First-principles data

crystal, symmetry, observed, functional, cell volume per atom [A^3/atom]
Cs2SnSiI6, No. 87, -, r2SCAN+rVV10, 42.5
GdPt3, P63/mmc, GdPt3 (Pm-3m): volume = 17.12 Å³/atom (diffraction), DFT (r2SCAN), 17.7
lithium calcium hafnium oxide (Li2CaHfO4), No. 13, -, DFT (r2SCAN), 11.4
Cs2TeI4, No. 123, -, r2SCAN+rVV10, 51.0
lithium hexafluoroaurate, No. 176, -, DFT (r2SCAN), 12.6
vanadium iron silicide (V2FeSi2), No. 127, -, DFT (r2SCAN), 12.7
Ca2FeCdSn2, P4/nmm, -, DFT (r2SCAN), 25.4
cesium iron fluoride (CsFeF3), No. 12, CsFeF3 (P63/mmc): volume = 16.31 Å³/atom (diffraction), r2SCAN+rVV10, 16.1
beryllium manganese oxide (BeMn3O4), No. 215, -, DFT (r2SCAN), 10.9
calcium nickel silicide (CaNi2Si3), No. 119, -, DFT (r2SCAN), 15.3
lithium nickel tin oxide (Li10Ni27Sn3O40), No. 1, -, r2SCAN+U, 9.2
lanthanum iridium silicide (LaIr2Si), No. 63, -, DFT (r2SCAN), 19.0